Calculated properties

RPBE predicts that rhombohedral KIO3 (remark: it relaxed far from the starting structure) has a static dielectric constant of 8. As measured, KIO3 (P1) has a static permittivity of 16.9 (at 2 MHz).
PBE+D3 predicts that gamma-CuBr (F-43m) has a static dielectric constant of 8. Measurements on it find a static permittivity of 8 (zincblende, at 3 MHz).
r²SCANh gives GaP a static dielectric constant of 11. In experiments on GaP (F-43m), the static permittivity is 11.1 (zincblende, 300 K).
HSE06+D3 gives Ba3V4O13 (C2/c) a static dielectric constant of 10. Experiment gives it a static permittivity of 9.6 (polycrystal, microwave dielectric measurement).
r²SCAN+D3 predicts that strontiofluorite (SrF2) has a static dielectric constant of 6. As measured, it has a static permittivity of 6.5 (fluorite, 298 K).
HSE06+D3 predicts that hexagonal LiIO3 (P63) has a static dielectric constant of 8. As measured, it has a static permittivity of 6.6 (for longitudinal-wave transducer element).
r²SCAN+D4 gives orthorhombic CsPbBr3 (Pnma) a static dielectric constant of 19. Measurements on CsPbBr3 (Pnma) find a static permittivity of 20.5 (MHz dielectric measurement).
r²SCAN+D4 predicts that KCl has a static dielectric constant of 5. Experimentally, KCl (Fm-3m) has a static permittivity of 4.49 (4.2 K).
PBE0 gives wolframite-type MnMoO4 (P2/c) a static dielectric constant of 17. As measured, MnMoO4 (C2/m) has a static permittivity of 9.32 (polycrystal, 97% dense, microwave dielectric measurement).
RPBE gives rock salt KBr a static dielectric constant of 7. As measured, it has a static permittivity of 4.9.
DFT (PBEsol) gives CaFeSi2O6 hedenbergite a static dielectric constant of 11. As measured, it has a static permittivity of 9 (hedenbergite).
PBE+D3 predicts that rock salt AgCl has a static dielectric constant of 12. Experiment gives it a static permittivity of 11.2 (293 K, at 10 kHz).
r²SCANh predicts that monoclinic BaGa2Si2O8 (C2/c) has a static dielectric constant of 8. When BaGa2Si2O8 (phase not stated) is measured, the static permittivity is 7.6 (ceramic, microwave frequency).
HSE06 hybrid DFT predicts that wolframite-type MgMoO4 has a static dielectric constant of 15. In the lab, MgMoO4 (C2/m) shows a static permittivity of 7.07 (ceramic, microwave frequency).
revPBE+D3 predicts that RbTiO(AsO4) (Pna21) has a static dielectric constant of 24.